Simulation summary

MgScAlO4 in #160
functional: vdW-DF-cx
atomic volume: 10.9 A^3/atom

YCr2Ga2C in #123
functional: GGA-PBEsol
atomic volume: 14.0 A^3/atom

CdSnZn2Te4 in I-4, +0.75% uniaxial strain along [001]
functional: r2SCAN meta-GGA
atomic volume: 34.1 A^3/atom

antifluorite dilithium oxide, [110] axis strained uniaxially by +2.4%
functional: rigid-ion Morse (force field)
atomic volume: 8.3 A^3/atom
experiment: unstrained Li2O (Fm-3m): volume 8.22 Å³/atom (diffraction)

alpha-cristobalite-like carbon dioxide
functional: GGA-PBEsol
atomic volume: 7.6 A^3/atom
experiment: CO2 (Pa-3): volume 14.82 Å³/atom (150 K, diffraction)

InAlSe3 in Cc
functional: GGA-PBEsol
atomic volume: 26.5 A^3/atom

ZrV2N in #129
functional: r2SCAN meta-GGA
atomic volume: 13.0 A^3/atom

CaAgSi3 in #107
functional: GGA-PBEsol
atomic volume: 18.4 A^3/atom

LaGdY2Bi2 in C2/m
functional: HISS
atomic volume: 30.5 A^3/atom

TiIr2Ga in I4/mmm
functional: MS0
atomic volume: 14.1 A^3/atom

AgGaSeTe in #9, pressurized to 6 GPa
functional: GGA-PBEsol
atomic volume: 24.6 A^3/atom

Lu2S2BrI in #25
functional: optB88-vdW
atomic volume: 29.9 A^3/atom